Relaxed structures from a DFT study of W on Be's site in BeO (P63mc)

They can include metastable forms and reference structures, such as a clean host or a free molecule. Learned potentials proposed many of the starting structures, and made any amorphous part.

A periodic cell (Be51O52W, charge -1, net moment 3 μB), relaxed in DD-RSH-CAM:
104
Lattice="6.7271 6.991 0 -2.6908 9.3213 0 4.0363 2.3303 8.741" pbc="T T T"
Be 1.364 3.913 0.023
Be 5.312 11.003 0.028
Be 1.347 13.188 0
Be 3.995 13.25 0.001
O 1.339 8.541 1.65
O 4.027 8.55 1.65
O 1.363 3.906 1.68
O 4.038 3.879 1.667
O 0.002 6.205 1.656
O 2.704 6.224 1.662
O 5.37 6.213 1.659
O -1.343 8.528 1.651
O 0.011 10.867 1.658
O 2.695 10.88 1.658
O 5.362 10.904 1.67
O 4.019 13.219 1.664
O 6.725 8.564 1.814
Be 2.69 3.102 2.188
Be 1.354 5.446 2.188
Be 4.035 5.433 2.198
Be 0 7.761 2.181
Be 2.692 7.772 2.182
Be 5.384 7.776 2.194
Be -1.353 10.1 2.189
Be 1.346 10.092 2.174
Be 4.04 10.098 2.181
Be 6.728 10.106 2.186
Be 2.685 12.43 2.195
Be 5.377 12.441 2.191
Be 4.028 14.77 2.182
O 1.347 5.446 3.833
O 0 7.762 3.831
O 2.69 7.769 3.833
O 8.079 7.753 3.844
O 1.347 10.085 3.818
O 4.044 10.087 3.829
O 2.69 12.42 3.85
O 5.384 12.432 3.834
O 4.035 14.761 3.83
O 2.692 3.1 3.85
O 4.036 5.423 3.86
O 5.369 7.76 3.853
O 6.722 10.117 3.855
Be 2.693 10.846 4.348
Be 1.335 3.892 4.364
Be 4.035 3.869 4.41
Be 2.688 6.216 4.37
Be 5.383 6.214 4.378
Be 1.342 8.539 4.362
Be 4.037 8.534 4.377
Be 6.728 8.548 4.359
Be -0.001 10.854 4.357
Be 5.38 10.876 4.373
Be 4.046 13.21 4.358
Be 6.729 13.206 4.37
Be 5.382 15.531 4.37
O 2.67 6.236 5.998
O 5.406 6.23 6.01
O 1.332 8.541 6.005
O 4.041 8.523 6.026
O 6.738 8.552 6.016
O 2.699 10.805 5.969
O 5.369 10.872 6.022
O 8.048 10.888 5.99
O 4.068 13.199 5.982
O 6.732 13.207 6.013
O 5.381 15.52 6.008
O 6.715 17.818 5.983
O 4.04 3.804 6.083
Be 9.324 10.02 6.523
Be 1.335 10.09 6.541
Be 2.799 12.322 6.497
Be 4.041 5.612 6.627
Be 8.063 7.74 6.558
Be 2.668 7.788 6.57
Be 5.408 7.779 6.575
Be 4.044 10.06 6.565
Be 6.714 10.104 6.56
Be 5.401 12.427 6.562
Be 8.08 12.432 6.553
Be 4.035 14.744 6.56
Be 6.722 14.755 6.553
O 9.056 9.89 8.089
O 3.068 12.124 8.066
O 6.786 5.445 8.188
O 3.972 6.014 8.152
O 8.048 7.699 8.208
O 5.455 7.824 8.212
O 2.604 7.884 8.211
O 4.072 10.002 8.209
O 6.665 10.118 8.205
O 5.454 12.434 8.206
O 8.067 12.453 8.198
O 6.728 14.763 8.207
O 8.045 17.104 8.191
W 4.134 3.97 8.389
Be 4.057 8.508 8.735
Be 9.359 8.508 8.734
Be 6.744 8.564 8.735
Be 2.737 10.773 8.736
Be 5.363 10.869 8.73
Be 8.014 10.869 8.727
Be 4.064 13.193 8.726
Be 6.738 13.212 8.737

A periodic cell (Be51O52W, charge +1, net moment 3 μB), relaxed in DD-RSH-CAM:
104
Lattice="6.7271 6.991 0 -2.6908 9.3213 0 4.0363 2.3303 8.741" pbc="T T T"
Be 1.427 3.982 0.018
Be 5.285 6.08 0.023
Be 0.018 6.224 0.002
Be 2.686 6.225 0.002
Be -1.293 8.488 0.011
Be 1.318 8.548 0.004
Be 3.875 8.526 0.021
Be 0.117 10.877 0.017
Be 2.735 10.879 0.005
Be 5.383 10.992 0.013
Be 1.344 13.161 0.005
Be 4.031 13.226 0.003
O -1.343 8.547 1.648
O 4.024 8.543 1.65
O 5.394 10.887 1.647
O 1.36 3.891 1.663
O 4.038 3.871 1.669
O 0.005 6.217 1.652
O 2.698 6.218 1.659
O 5.365 6.202 1.659
O 1.339 8.548 1.655
O 0.011 10.874 1.662
O 2.709 10.877 1.655
O 4.035 13.212 1.654
O 6.707 8.541 1.779
Be 2.692 3.1 2.189
Be 1.349 5.449 2.191
Be 4.025 5.428 2.192
Be 0.005 7.766 2.192
Be 2.678 7.768 2.197
Be 5.348 7.75 2.238
Be -1.326 10.085 2.22
Be 1.358 10.093 2.19
Be 4.045 10.102 2.188
Be 6.731 10.127 2.225
Be 2.7 12.426 2.183
Be 5.389 12.442 2.189
Be 4.038 14.759 2.186
O 1.348 5.444 3.833
O 0.003 7.766 3.836
O 2.689 7.769 3.837
O 8.078 7.759 3.845
O 1.352 10.094 3.83
O 4.041 10.098 3.832
O 6.725 10.11 3.849
O 5.385 12.432 3.831
O 4.041 14.761 3.826
O 2.697 3.107 3.861
O 4.035 5.42 3.861
O 5.368 7.761 3.854
O 2.682 12.433 3.857
Be 4.032 3.877 4.285
Be 1.329 3.9 4.36
Be 2.681 6.225 4.363
Be 5.399 6.215 4.366
Be 1.344 8.543 4.367
Be 4.032 8.545 4.377
Be 6.728 8.546 4.37
Be 0.003 10.85 4.357
Be 2.693 10.86 4.359
Be 5.375 10.883 4.372
Be 4.053 13.215 4.355
Be 6.731 13.209 4.368
Be 5.388 15.527 4.371
O 2.687 6.237 6.005
O 5.414 6.23 5.996
O 4.04 8.543 6.024
O 9.401 8.505 5.991
O 1.344 8.552 6.018
O 6.733 8.551 6.019
O 2.693 10.859 6.003
O 5.366 10.883 6.019
O 8.035 10.885 5.994
O 4.065 13.211 5.992
O 6.745 13.207 6.021
O 5.386 15.517 6.016
O 4.008 3.874 6.274
Be 4.056 5.581 6.508
Be 9.26 10.003 6.476
Be 1.34 10.094 6.544
Be 6.688 10.102 6.548
Be 2.81 12.373 6.507
Be 8.083 12.434 6.543
Be 4.053 14.753 6.548
Be 8.052 7.727 6.551
Be 2.682 7.797 6.551
Be 5.399 7.79 6.554
Be 4.041 10.085 6.553
Be 5.415 12.433 6.554
Be 6.736 14.757 6.554
O 4.115 5.783 8.137
O 9.022 9.853 8.119
O 2.985 12.328 8.14
O 6.738 5.419 8.207
O 8.024 7.672 8.21
O 2.67 7.829 8.206
O 5.419 7.823 8.208
O 4.041 10.071 8.204
O 6.64 10.107 8.204
O 5.465 12.435 8.211
O 8.139 12.408 8.208
O 6.746 14.753 8.212
O 8.057 17.119 8.204
W 3.918 3.844 8.479

A periodic cell (Be51O52W, charge +4), relaxed in r2SCAN with forces of up to 0.46 eV/Å left:
104
Lattice="6.7271 6.991 0 -2.6908 9.3213 0 4.0363 2.3303 8.741" pbc="T T T"
Be 0.017 6.2 0.008
Be 2.688 6.242 0.006
Be 1.321 8.531 0.008
Be 2.708 10.886 0.005
Be 1.351 13.182 0.013
Be 4.018 13.212 0.005
Be 1.492 4.022 0.06
Be 5.321 6.027 0.06
Be -1.3 8.342 0.065
Be 3.837 8.606 0.065
Be 0.197 10.909 0.062
Be 5.248 11.024 0.064
O 6.723 8.546 1.587
O 1.351 3.892 1.661
O 4.028 3.873 1.707
O 0.003 6.21 1.652
O 2.692 6.224 1.656
O 5.367 6.208 1.661
O -1.342 8.53 1.658
O 1.337 8.544 1.653
O 4.023 8.548 1.658
O 0.011 10.867 1.662
O 2.706 10.871 1.653
O 5.377 10.892 1.659
O 4.033 13.216 1.653
Be 2.667 3.086 2.198
Be 1.348 5.477 2.203
Be 4.006 5.452 2.18
Be 0.024 7.741 2.215
Be 2.654 7.771 2.21
Be 1.384 10.077 2.204
Be 4.034 10.104 2.225
Be 2.728 12.407 2.168
Be 5.381 12.466 2.209
Be 4.038 14.747 2.219
Be 5.235 7.695 2.262
Be -1.2 9.999 2.265
Be 6.718 10.273 2.263
O 1.34 5.443 3.832
O 0 7.767 3.845
O 2.689 7.77 3.839
O 5.382 7.767 3.829
O 8.076 7.761 3.83
O 1.347 10.088 3.832
O 4.039 10.094 3.843
O 6.724 10.104 3.828
O 5.385 12.43 3.838
O 4.043 14.76 3.837
O 2.688 3.103 3.864
O 4.036 5.438 3.861
O 2.696 12.424 3.862
Be 4.042 3.881 3.968
Be 2.655 6.238 4.349
Be 2.69 10.832 4.348
Be 4.072 13.221 4.349
Be 1.319 3.914 4.358
Be 5.42 6.222 4.357
Be 1.341 8.535 4.381
Be 4.025 8.549 4.388
Be 6.729 8.548 4.371
Be 0.011 10.837 4.359
Be 5.365 10.883 4.388
Be 6.723 13.213 4.381
Be 5.391 15.519 4.39
O 2.678 6.224 6.007
O 5.402 6.218 6.008
O 1.34 8.549 6.032
O 4.039 8.538 6.026
O 6.732 8.549 6.014
O 9.413 8.527 6.009
O 2.685 10.857 6.007
O 5.374 10.877 6.026
O 8.058 10.889 6.005
O 4.05 13.212 6.01
O 6.732 13.208 6.032
O 5.379 15.53 6.033
Be 2.598 3.057 6.301
Be 4.037 5.541 6.295
Be 2.776 12.377 6.283
O 4.034 3.884 6.366
Be 8.049 7.746 6.549
Be 2.683 7.796 6.547
Be 5.391 7.793 6.545
Be 1.341 10.079 6.537
Be 4.051 10.079 6.547
Be 6.699 10.095 6.544
Be 5.411 12.42 6.548
Be 8.06 12.445 6.536
Be 4.056 14.76 6.54
Be 6.728 14.758 6.556
O 6.711 5.41 8.232
O 4.044 5.66 8.214
O 8.044 7.723 8.223
O 2.668 7.809 8.211
O 5.406 7.792 8.206
O 9.216 9.985 8.211
O 4.044 10.063 8.206
O 6.692 10.104 8.204
O 2.887 12.317 8.219
O 5.432 12.423 8.213
O 8.11 12.42 8.219
O 6.724 14.76 8.228
O 8.059 17.124 8.22
W 4.034 3.881 8.494

A periodic cell (Be51O52W, charge -3, atomic moments summing to 0.8 μB), relaxed in r2SCAN with forces of up to 0.40 eV/Å left:
104
Lattice="6.7271 6.991 0 -2.6908 9.3213 0 4.0363 2.3303 8.741" pbc="T T T"
Be 1.3 3.703 0.035
Be 5.677 6.475 0.143
Be -0.427 11.009 0.148
Be -1.649 8.829 0.15
W 0.011 1.551 0.375
O 4.04 8.529 1.629
O 2.741 10.853 1.649
O 5.403 10.886 1.636
O 4.042 3.848 1.657
O 1.4 3.939 1.748
O 0.024 6.186 1.654
O 2.71 6.214 1.656
O 1.367 8.519 1.655
O 0.12 10.863 1.746
O 4.04 13.184 1.653
O 5.348 6.114 1.764
O -1.286 8.423 1.756
Be -1.297 10.055 2.078
Be 2.713 3.082 2.214
Be 4.019 5.385 2.181
Be 1.374 5.46 2.182
Be 0.039 7.725 2.188
Be 5.35 7.686 2.249
Be 2.702 7.76 2.159
Be 1.399 10.066 2.172
Be 4.076 10.078 2.164
Be 2.7 12.405 2.163
Be 5.397 12.432 2.163
Be 4.053 14.728 2.221
O 6.653 8.616 2.292
Be 6.771 10.191 2.291
O 4.015 5.402 3.847
O 1.353 5.463 3.834
O 2.697 7.769 3.822
O 1.382 10.062 3.827
O 4.068 10.077 3.82
O 2.7 12.406 3.819
O 5.389 12.43 3.816
O 2.692 3.09 3.859
O 0.03 7.741 3.856
O 5.309 7.704 3.929
O 8.124 7.716 3.9
O 6.731 10.197 3.942
O 4.044 14.741 3.851
Be 2.685 6.223 4.347
Be 6.741 8.528 4.311
Be 2.709 10.833 4.341
Be 4.058 13.201 4.348
Be 1.351 3.918 4.381
Be 4.031 3.861 4.359
Be 5.379 6.181 4.384
Be 1.356 8.528 4.373
Be 4.033 8.526 4.405
Be 0.013 10.828 4.36
Be 5.377 10.892 4.409
Be 6.733 13.201 4.38
Be 5.404 15.523 4.384
O 2.691 10.822 5.944
O 4.074 13.206 5.945
O 4.031 3.879 5.979
O 2.658 6.238 5.957
O 5.411 6.193 5.992
O 1.343 8.531 6.013
O 4.027 8.529 6.035
O 6.728 8.541 6.009
O 5.356 10.876 6.025
O 8.05 10.908 5.981
O 6.725 13.203 6.012
O 5.396 15.51 6.023
O 6.743 17.831 5.978
Be 2.733 12.393 6.416
Be 2.647 3.075 6.463
Be 4.026 5.474 6.467
Be 6.709 10.087 6.549
Be 8.067 12.434 6.539
Be 5.395 7.746 6.587
Be 2.685 7.775 6.563
Be 8.077 7.758 6.595
Be 1.346 10.095 6.56
Be 4.022 10.092 6.616
Be 5.373 12.42 6.611
Be 4.052 14.731 6.558
Be 6.725 14.75 6.567
O 2.893 12.306 7.908
O 3.969 5.722 7.981
O 9.149 9.995 7.973
O 6.754 5.428 8.172
O 8.003 7.696 8.188
O 2.652 7.814 8.202
O 5.388 7.758 8.217
O 4.093 10.041 8.194
O 6.691 10.074 8.191
O 5.482 12.375 8.187
O 8.081 12.439 8.178
O 6.731 14.744 8.207
O 8.056 17.055 8.175
Be 6.737 8.501 8.707
Be 4.061 8.56 8.717
Be 8.024 10.846 8.66
Be 5.346 10.873 8.704
Be 6.708 13.18 8.72
Be 9.403 13.259 8.675
Be 5.366 15.533 8.716
Be 8.057 15.566 8.73

A periodic cell (Be51O52W, charge +3, atomic moments summing to 1 μB), relaxed in r2SCAN with forces of up to 0.29 eV/Å left:
104
Lattice="6.7271 6.991 0 -2.6908 9.3213 0 4.0363 2.3303 8.741" pbc="T T T"
Be 0.016 6.209 0.009
Be 2.682 6.228 0.01
Be -1.294 8.394 0.05
Be 1.321 8.535 0.01
Be 2.709 10.89 0.009
Be 5.294 11.008 0.049
Be 1.344 13.176 0.009
Be 4.025 13.211 0.008
Be 1.462 3.998 0.052
Be 5.307 6.02 0.065
Be 3.832 8.593 0.066
Be 0.161 10.9 0.052
O 6.732 8.547 1.649
O 1.354 3.888 1.663
O 4.034 3.873 1.679
O 0.003 6.215 1.652
O 2.691 6.221 1.657
O 5.369 6.202 1.665
O -1.343 8.539 1.65
O 1.339 8.546 1.653
O 4.02 8.55 1.663
O 0.011 10.871 1.663
O 2.704 10.875 1.653
O 5.384 10.885 1.65
O 4.037 13.214 1.651
Be 2.685 3.096 2.19
Be 4.01 5.439 2.186
Be 1.344 5.463 2.198
Be 5.292 7.724 2.247
Be 0.016 7.755 2.208
Be 2.662 7.767 2.211
Be -1.28 10.049 2.232
Be 1.37 10.083 2.201
Be 4.035 10.108 2.215
Be 6.721 10.179 2.229
Be 2.714 12.418 2.172
Be 5.388 12.452 2.203
Be 4.042 14.749 2.21
O 1.345 5.444 3.832
O 0.002 7.767 3.842
O 2.691 7.768 3.841
O 5.382 7.768 3.833
O 8.074 7.763 3.832
O 1.35 10.093 3.834
O 4.041 10.098 3.84
O 6.726 10.102 3.83
O 5.388 12.431 3.836
O 4.042 14.759 3.834
O 2.696 3.109 3.87
O 4.037 5.434 3.856
O 2.693 12.429 3.854
Be 4.048 3.886 4.108
Be 1.315 3.912 4.348
Be 0.006 10.836 4.345
Be 2.669 6.231 4.357
Be 5.41 6.22 4.359
Be 1.344 8.539 4.374
Be 4.03 8.548 4.379
Be 6.73 8.55 4.372
Be 2.694 10.849 4.351
Be 5.374 10.883 4.377
Be 4.066 13.216 4.351
Be 6.728 13.212 4.374
Be 5.389 15.524 4.377
O 2.682 6.233 6.009
O 5.407 6.227 6.003
O 4.041 8.54 6.022
O 9.412 8.524 6.001
O 1.341 8.556 6.026
O 6.735 8.552 6.017
O 2.693 10.857 6.004
O 5.376 10.879 6.022
O 8.054 10.888 6.003
O 4.062 13.211 6.003
O 6.74 13.21 6.028
O 5.384 15.53 6.024
Be 2.6 3.057 6.282
O 4.035 3.881 6.327
Be 4.044 5.576 6.416
Be 2.814 12.363 6.413
Be 8.051 7.743 6.547
Be 2.681 7.801 6.545
Be 5.396 7.793 6.546
Be 1.345 10.089 6.537
Be 4.051 10.078 6.546
Be 6.698 10.097 6.547
Be 5.417 12.426 6.549
Be 8.07 12.445 6.538
Be 4.057 14.76 6.54
Be 6.731 14.761 6.553
O 6.718 5.415 8.218
O 4.069 5.675 8.167
O 8.037 7.713 8.213
O 2.672 7.812 8.207
O 5.401 7.792 8.206
O 9.15 9.945 8.224
O 4.043 10.07 8.204
O 6.677 10.1 8.206
O 2.909 12.335 8.17
O 5.435 12.427 8.213
O 8.118 12.413 8.217
O 6.732 14.761 8.219
O 8.058 17.135 8.216
W 3.963 3.839 8.463

A periodic cell (Be51O52W, charge +1, atomic moments summing to 0.9 μB), relaxed in r2SCAN with forces of up to 0.11 eV/Å left:
104
Lattice="6.7271 6.991 0 -2.6908 9.3213 0 4.0363 2.3303 8.741" pbc="T T T"
Be 1.388 3.977 0.033
Be 5.296 6.133 0.034
Be 0.012 6.202 0.004
Be 2.687 6.227 0.007
Be -1.276 8.419 0.033
Be 1.337 8.533 0.005
Be 3.91 8.55 0.029
Be 0.155 10.864 0.037
Be 2.73 10.885 0.011
Be 5.327 10.994 0.029
Be 1.331 13.179 0.013
Be 4.01 13.236 0.011
O 1.351 3.889 1.66
O 4.028 3.877 1.664
O 0.002 6.212 1.652
O 2.693 6.217 1.66
O 5.365 6.208 1.661
O -1.339 8.538 1.652
O 1.343 8.543 1.652
O 4.028 8.548 1.653
O 0.011 10.87 1.659
O 2.702 10.88 1.66
O 5.382 10.887 1.653
O 4.028 13.215 1.658
O 6.726 8.544 1.774
Be 2.691 3.105 2.201
Be 1.344 5.448 2.196
Be 4.023 5.431 2.204
Be 0.01 7.761 2.201
Be 2.685 7.768 2.197
Be 5.366 7.76 2.214
Be -1.331 10.085 2.225
Be 1.36 10.088 2.195
Be 4.043 10.1 2.194
Be 6.729 10.114 2.213
Be 2.689 12.431 2.194
Be 5.384 12.44 2.193
Be 4.033 14.763 2.191
O 1.342 5.443 3.831
O 0.002 7.768 3.841
O 2.688 7.773 3.836
O 5.372 7.764 3.849
O 1.349 10.093 3.83
O 4.043 10.095 3.832
O 6.723 10.109 3.848
O 5.385 12.43 3.831
O 4.04 14.764 3.828
O 2.693 3.107 3.858
O 4.033 5.426 3.861
O 8.08 7.758 3.851
O 2.686 12.431 3.857
Be 2.695 10.854 4.348
Be 4.055 13.215 4.347
Be 1.331 3.897 4.361
Be 4.034 3.88 4.361
Be 2.677 6.226 4.358
Be 5.393 6.218 4.362
Be 1.343 8.545 4.373
Be 4.034 8.542 4.373
Be 6.726 8.548 4.37
Be 0.003 10.858 4.364
Be 5.378 10.88 4.372
Be 6.728 13.209 4.369
Be 5.384 15.529 4.378
O 2.673 6.239 5.996
O 5.405 6.227 6.003
O 4.039 8.535 6.023
O 9.407 8.519 6.003
O 1.336 8.557 6.024
O 6.732 8.551 6.021
O 2.697 10.841 5.99
O 5.372 10.88 6.023
O 8.047 10.892 5.998
O 4.072 13.209 5.988
O 6.74 13.212 6.019
O 5.376 15.523 6.027
O 4.038 3.882 6.136
Be 2.809 12.36 6.441
Be 4.039 5.566 6.492
Be 9.305 10.034 6.49
Be 1.338 10.104 6.546
Be 4.049 10.073 6.548
Be 6.705 10.102 6.549
Be 5.418 12.43 6.549
Be 8.076 12.439 6.545
Be 4.036 14.749 6.547
Be 8.055 7.743 6.553
Be 2.675 7.795 6.553
Be 5.395 7.783 6.553
Be 6.726 14.761 6.556
O 4.014 5.774 8.135
O 9.108 9.953 8.133
O 3.027 12.239 8.113
O 6.695 5.396 8.216
O 8.032 7.707 8.212
O 2.648 7.838 8.21
O 5.41 7.801 8.209
O 4.062 10.042 8.203
O 6.672 10.099 8.204
O 5.468 12.427 8.21
O 8.107 12.427 8.212
O 6.724 14.765 8.215
O 8.058 17.144 8.215
W 4.098 3.843 8.429

A periodic cell (Be51O52W, charge -1, atomic moments summing to 0.9 μB), relaxed in r2SCAN with forces of up to 0.26 eV/Å left:
104
Lattice="6.7271 6.991 0 -2.6908 9.3213 0 4.0363 2.3303 8.741" pbc="T T T"
Be 1.419 3.958 0.006
Be 2.692 6.236 0
Be 1.276 8.559 0
Be 0.094 10.886 0.009
Be 2.739 10.875 0.007
Be 1.338 13.145 0.007
Be 4.04 13.209 0
Be 5.286 6.069 0.071
Be 3.854 8.538 0.074
O 0.005 6.214 1.648
O -1.347 8.546 1.646
O 5.39 10.883 1.646
O 1.361 3.883 1.657
O 4.038 3.863 1.667
O 2.693 6.221 1.66
O 5.363 6.173 1.691
O 6.678 8.523 1.738
O 1.316 8.553 1.66
O 3.985 8.553 1.692
O 0.001 10.88 1.66
O 2.702 10.877 1.66
O 4.045 13.202 1.653
Be 2.694 3.101 2.206
Be 1.347 5.434 2.183
Be 4.024 5.422 2.208
Be -0.011 7.77 2.187
Be 2.661 7.771 2.207
Be 5.365 7.763 2.19
Be -1.382 10.105 2.165
Be 1.34 10.102 2.191
Be 4.046 10.102 2.192
Be 6.722 10.07 2.166
Be 2.702 12.427 2.192
Be 5.396 12.427 2.18
Be 4.04 14.759 2.181
O 1.355 5.436 3.828
O 4.037 5.448 3.835
O 0.006 7.768 3.837
O 2.682 7.776 3.842
O 5.365 7.771 3.843
O 8.075 7.766 3.835
O 1.346 10.102 3.831
O 4.047 10.102 3.833
O 6.732 10.105 3.836
O 2.718 12.427 3.825
O 5.408 12.428 3.822
O 4.052 14.763 3.818
O 2.709 3.114 3.862
Be 1.348 3.881 4.376
Be 4.075 3.901 4.41
Be 2.691 6.22 4.365
Be 5.401 6.228 4.359
Be 4.036 8.548 4.375
Be 6.726 8.549 4.356
Be 1.344 8.555 4.38
Be -0.005 10.876 4.375
Be 2.696 10.874 4.357
Be 5.389 10.879 4.367
Be 4.071 13.213 4.353
Be 6.748 13.205 4.374
Be 5.39 15.539 4.364
O 4.281 4.023 5.983
O 2.697 6.242 5.99
O 5.461 6.283 5.981
O 9.377 8.501 6.002
O 1.348 8.563 6.021
O 4.04 8.55 6.023
O 6.736 8.564 6.019
O 2.696 10.862 5.983
O 5.363 10.887 6.013
O 8.02 10.869 6.005
O 4.142 13.22 5.972
O 6.776 13.204 6.018
O 5.407 15.519 6.006
Be 4.091 5.548 6.494
Be 2.809 12.413 6.491
Be 4.063 14.754 6.532
Be 8.052 7.724 6.561
Be 2.687 7.787 6.556
Be 5.406 7.796 6.559
Be 1.329 10.149 6.565
Be 4.024 10.099 6.558
Be 6.68 10.109 6.562
Be 5.435 12.441 6.559
Be 8.132 12.398 6.564
Be 6.752 14.754 6.555
Be 9.179 9.956 6.694
O 4.143 5.801 8.096
O 3.049 12.335 8.092
W 3.824 3.779 8.228
O 6.744 5.417 8.193
O 8.009 7.632 8.212
O 2.671 7.805 8.206
O 5.42 7.833 8.211
O 4.006 10.072 8.205
O 6.582 10.125 8.211
O 5.472 12.442 8.217
O 8.111 12.413 8.217
O 6.746 14.743 8.212
O 8.039 17.08 8.211
O 8.849 9.774 8.258
Be 4.043 8.551 8.732
Be 2.682 10.899 8.734
Be 9.464 13.24 8.739

A periodic cell (Be51O52W, charge -1, atomic moments summing to 0.9 μB), relaxed in r2SCAN with forces of up to 0.11 eV/Å left:
104
Lattice="6.7271 6.991 0 -2.6908 9.3213 0 4.0363 2.3303 8.741" pbc="T T T"
Be 0.021 6.144 -0.001
Be 2.749 10.906 0.006
Be 5.327 10.954 0.003
Be 1.339 13.206 0.002
Be 4.008 13.246 0.01
Be -1.252 8.389 0.076
Be 0.178 10.865 0.076
O 1.348 3.88 1.642
O 2.687 6.221 1.646
O 5.371 6.219 1.648
O 4.03 8.557 1.645
O 5.379 10.875 1.649
O 4.034 3.889 1.658
O 0.002 6.191 1.658
O -1.329 8.494 1.695
O 1.339 8.547 1.657
O 6.778 8.513 1.744
O 0.051 10.877 1.696
O 2.711 10.892 1.668
O 4.025 13.209 1.667
Be 2.688 3.108 2.193
Be 1.345 5.427 2.176
Be 4.029 5.447 2.182
Be 0.015 7.746 2.209
Be 2.692 7.775 2.179
Be 5.41 7.779 2.159
Be -1.327 10.082 2.196
Be 1.374 10.097 2.21
Be 4.048 10.101 2.19
Be 6.737 10.066 2.159
Be 2.682 12.44 2.211
Be 5.38 12.421 2.191
Be 4.027 14.759 2.196
O 2.665 3.108 3.827
O 1.336 5.443 3.814
O 4.022 5.459 3.819
O 0.005 7.766 3.848
O 2.684 7.789 3.821
O 5.374 7.769 3.828
O 1.355 10.102 3.844
O 4.038 10.101 3.834
O 6.711 10.097 3.826
O 5.378 12.427 3.833
O 4.031 14.756 3.837
O 8.081 7.751 3.852
O 2.671 12.441 3.865
Be 2.668 6.238 4.349
Be 1.312 3.893 4.352
Be 3.991 3.91 4.403
Be 5.378 6.22 4.352
Be 4.038 8.543 4.363
Be 6.724 8.543 4.356
Be 1.343 8.559 4.383
Be -0.005 10.873 4.362
Be 2.695 10.881 4.383
Be 5.378 10.873 4.371
Be 4.031 13.204 4.379
Be 6.725 13.208 4.368
Be 5.376 15.53 4.383
O 3.785 4.028 5.978
O 5.392 6.224 5.98
O 2.624 6.297 5.969
O 4.037 8.522 6.012
O 6.721 8.546 6.018
O 9.393 8.541 5.989
O 1.325 8.589 6.023
O 2.724 10.832 6.008
O 5.361 10.873 6.025
O 7.968 10.909 5.975
O 4.093 13.19 6.003
O 6.731 13.234 6.007
O 5.364 15.528 6.025
Be 3.992 5.548 6.487
Be 9.291 10.092 6.489
Be 8.064 12.451 6.531
Be 2.655 7.806 6.558
Be 5.389 7.755 6.553
Be 8.06 7.756 6.552
Be 4.049 10.05 6.565
Be 6.692 10.1 6.558
Be 1.34 10.167 6.567
Be 5.431 12.434 6.564
Be 4.001 14.718 6.565
Be 6.718 14.784 6.554
Be 2.936 12.29 6.7
O 3.94 5.797 8.087
O 9.047 10.01 8.091
W 4.238 3.759 8.228
O 6.751 5.409 8.214
O 8.05 7.729 8.205
O 2.63 7.839 8.214
O 5.422 7.757 8.201
O 4.086 9.957 8.212
O 6.647 10.092 8.209
O 5.534 12.441 8.215
O 8.082 12.454 8.191
O 6.729 14.785 8.211
O 8.065 17.127 8.22
O 3.258 12.099 8.265
Be 5.365 6.2 8.731
Be 6.72 8.544 8.731
Be 9.366 8.569 8.739
Be 5.361 10.865 8.74
Be 7.967 10.901 8.739
